Simulation summary

Crystal & Space group & Case & lab value & Functional & Remark & Net magnetic moment [μB per atom] \\
\hline
ReCo$_{2}$Ge & Fm$\bar{3}$m & at the lattice parameters of MnCo$_{2}$Ge & - & SCAN & - & 1.1 \\
YInRu$_{2}$O$_{7}$ & Imma & - & - & HISS & not the ground state & 0.4 \\
SmCo2P2 & I4/mmm & -0.8% uniaxial strain along [001] & - & BEEF-vdW & - & 1.4 \\
CoIn$_{2}$S$_{4}$ & I$\bar{4}$ & - & - & DFT-PBEsol & - & 0.4 \\
Ti$_{2}$CrMo & P4/mmm & - & - & DFT (r2SCAN) & - & 0.7 \\
SrB2MnO6 & R-3 & spins up-up-down & - & DFT-PBEsol & - & 0.1 \\
inverse Heusler Mn$_{2}$FeGa & F$\bar{4}$3m & - & Mn2FeGa (tetragonal Heusler (D0_22-type), I4/mmm): saturation moment per atom = 0.1775 μB (5 K, magnetometry) & PBEsol+SOC & doubtful & 0.3 \\
TiTaCo3Ir & R3m & - & - & DFT-PBEsol & - & 0.2 \\
FePdNi & C2/m & - & - & WC & - & 1.3 \\
GdPd2Si2 & I4/mmm & - & - & hybrid DFT (HSE06) & - & 1.4 \\
Ir$_{4}$Co$_{4}$Si$_{3}$Ge & Pm & - & - & hybrid DFT (HSE06) & - & 0.5 \\
Hf2MnS4 & C2/m & - & - & DFT-PBEsol & - & 0.5 \\